Computed values

AuCu3-type YIn3 (space group Pm-3m) by optB88-vdW -> Poisson's ratio (Hill average) 0.310, longitudinal speed of sound in a polycrystal 3.483 km/s, transverse speed of sound in a polycrystal 1.827 km/s, elastic Debye temperature 208.0 K
Ti2CrPt (space group Fm-3m, cubic) by GGA-PBEsol -> Poisson's ratio (Hill average) 0.333, longitudinal speed of sound in a polycrystal 5.542 km/s, transverse speed of sound in a polycrystal 2.772 km/s, elastic Debye temperature 382.6 K
Lu2ZnS4 (space group Fd-3m) by GGA-PBE -> Poisson's ratio (Hill average) 0.301, longitudinal speed of sound in a polycrystal 4.462 km/s, transverse speed of sound in a polycrystal 2.379 km/s, elastic Debye temperature 279.3 K
rocksalt potassium iodide by GGA-PBE -> Poisson's ratio (Hill average) 0.263, longitudinal speed of sound in a polycrystal 2.519 km/s, transverse speed of sound in a polycrystal 1.429 km/s, elastic Debye temperature 131.7 K [lab value: Poisson's ratio 0.289 (rock salt, single crystal, 295 K, Hill average of single-crystal constants, ultrasonic pulse), longitudinal speed of sound 2.54 km/s (rock salt, single crystal, 298 K, Hill average of single-crystal constants, ultrasonic pulse), transverse speed of sound 1.382 km/s (rock salt, single crystal, 295 K, Hill average of single-crystal constants, ultrasonic pulse), Debye temperature 132 K (rocksalt, calorimetric, low-temperature limit)]
LuB6 (space group Pm-3m) by r²SCAN+rVV10 -> Poisson's ratio (Hill average) 0.340
diamond cubic elemental silicon (space group Fd-3m, cubic) by SCC-DFTB (tight binding) -> Poisson's ratio (Hill average) 0.238, Vickers hardness (empirical estimate) 9.356 GPa, longitudinal speed of sound in a polycrystal 8.870 km/s, transverse speed of sound in a polycrystal 5.199 km/s, elastic Debye temperature 628.6 K [lab value: Poisson's ratio 0.22 (polycrystal, polysilicon), Knoop hardness 1150 kgf/mm² (cubic, 298 K), longitudinal speed of sound 8.98 km/s (cubic, 0 K), transverse speed of sound 5.5 km/s, Debye temperature 650 K (diamond)]
strontium (space group Fm-3m, cubic) by rev-vdW-DF2 -> Poisson's ratio (Hill average) 0.255 [lab value: Poisson's ratio 0.284]
zincblende magnesium telluride by GGA-PBEsol -> Poisson's ratio (Hill average) 0.356, longitudinal speed of sound in a polycrystal 3.708 km/s, transverse speed of sound in a polycrystal 1.752 km/s, elastic Debye temperature 182.3 K
Na3AgO (space group Pm-3m, cubic) by LDA -> Poisson's ratio (Hill average) 0.250, longitudinal speed of sound in a polycrystal 4.337 km/s, transverse speed of sound in a polycrystal 2.505 km/s, elastic Debye temperature 315.0 K
diamond (carbon) by rVV10 -> Poisson's ratio (Hill average) 0.071, Vickers hardness (empirical estimate) 77.11 GPa, longitudinal speed of sound in a polycrystal 17.87 km/s, transverse speed of sound in a polycrystal 12.14 km/s, elastic Debye temperature 2199 K [lab value: Poisson's ratio 0.07 (diamond, 298 K), Vickers hardness 7000 kgf/mm² (diamond), longitudinal speed of sound 18350 m/s, or 18.35 km/s (diamond, 293 K), transverse speed of sound 12.8 km/s (diamond), Debye temperature 2230 K (compiled low-temperature limit)]
Cs2NaAlCl6 (space group Fm-3m) by GGA-PBE -> Poisson's ratio (Hill average) 0.259, longitudinal speed of sound in a polycrystal 3.375 km/s, transverse speed of sound in a polycrystal 1.923 km/s, elastic Debye temperature 208.5 K
cubic perovskite lead zirconium oxide by GGA-PBE -> Poisson's ratio (Hill average) 0.285, longitudinal speed of sound in a polycrystal 5.758 km/s, transverse speed of sound in a polycrystal 3.158 km/s, elastic Debye temperature 429.1 K
ordered Ge0.125Si0.875 (space group P-43m, cubic) by LDA -> Poisson's ratio (Hill average) 0.230, Vickers hardness (empirical estimate) 9.337 GPa, longitudinal speed of sound in a polycrystal 7.954 km/s, transverse speed of sound in a polycrystal 4.708 km/s, elastic Debye temperature 571.7 K
Heusler TaRu2Al, on the lattice of MoRu2Al by GGA-PBEsol -> Poisson's ratio (Hill average) 0.281, longitudinal speed of sound in a polycrystal 6.455 km/s, transverse speed of sound in a polycrystal 3.560 km/s, elastic Debye temperature 491.5 K
cubic perovskite lead metastannate by GGA-PBEsol -> Poisson's ratio (Hill average) 0.275, longitudinal speed of sound in a polycrystal 5.504 km/s, transverse speed of sound in a polycrystal 3.068 km/s, elastic Debye temperature 426.7 K
yttrium dialuminide (space group Fd-3m, cubic) by r²SCAN -> Poisson's ratio (Hill average) 0.192, longitudinal speed of sound in a polycrystal 6.671 km/s, transverse speed of sound in a polycrystal 4.120 km/s, elastic Debye temperature 497.1 K [lab value: Debye temperature 473 K (MgCu2 type, calorimetric, specific heat)]